According to r2SCAN+rVV10, Ta$_{5}$WNb$_{6}$ in Immm has a mean atomic volume of 17.7 Å3/atom.

According to hybrid DFT (HSE06), Ba2CuPd3Zn4 in C222 (+1% uniaxial strain along [100]) has a mean atomic volume of 21.7 Å3/atom.

At the DFT (r2SCAN) level, lithium orthophosphate (Li$_{3}$PO$_{4}$) in Pnma (+2% biaxial strain in the (010) plane) shows a mean atomic volume of 10.0 Å3/atom. In the lab, unstrained Li3PO4 (Pnma) shows a volume of 9.89 Å³/atom (diffraction).

At the PET-OMat-S (machine-learned potential) level, Cr$_{3}$Fe in P6$_{3}$/mmc shows a mean atomic volume of 11.4 Å3/atom.

According to DFT-PBEsol, Ca$_{4}$ZnSe$_{5}$ in R$\bar{3}$m has a mean atomic volume of 23.9 Å3/atom.

According to SevenNet-l3i5 (machine-learned potential), La$_{2}$Y$_{4}$Li$_{5}$Cu in I4/mmm has a mean atomic volume of 26.1 Å3/atom.

At the DFT (r2SCAN) level, Cd2Zn2STe3 in R3m shows a mean atomic volume of 29.4 Å3/atom.

At the DFT-PBEsol level, Ru$_{2}$Nb$_{2}$C$_{3}$ in C2/m (+2% biaxial strain in the (010) plane) shows a mean atomic volume of 11.9 Å3/atom.

According to MACE-MPA-0 (machine-learned potential), BaSrMg$_{2}$Si$_{2}$ in P4mm (-3.6% uniaxial strain along [100]) has a mean atomic volume of 26.9 Å3/atom.

According to CHGNet 0.3.0 (machine-learned potential), NbW2Al6 in C222 (at 6 GPa) has a mean atomic volume of 15.1 Å3/atom.

At the PET-MAD-S 1.6 (machine-learned potential) level, K3InH2F4 in C2/m shows a mean atomic volume of 17.7 Å3/atom.

At the DFT-PBEsol level, Fe8Li3ZnGe4 in I4/mmm shows a mean atomic volume of 12.0 Å3/atom.

At the DFT-PBEsol level, GdYP$_{2}$ in R$\bar{3}$m (+2.4% biaxial strain in the (0001) plane) shows a mean atomic volume of 22.9 Å3/atom.

At the DFT-PBEsol level, Mn$_{3}$Fe$_{2}$Co$_{2}$ in Fmmm shows a mean atomic volume of 10.7 Å3/atom.

At the DFT (LDA) level, magnesium thioindate (MgIn$_{2}$S$_{4}$) in R$\bar{3}$m shows a mean atomic volume of 23.0 Å3/atom. In experiments on MgIn2S4 (Fd-3m), the volume is 21.80 Å³/atom (diffraction).

According to DFT (r2SCAN), cubic Laves phase EuRh$_{2}$ has a mean atomic volume of 18.2 Å3/atom. When it is measured, the volume is 17.73 Å³/atom (diffraction).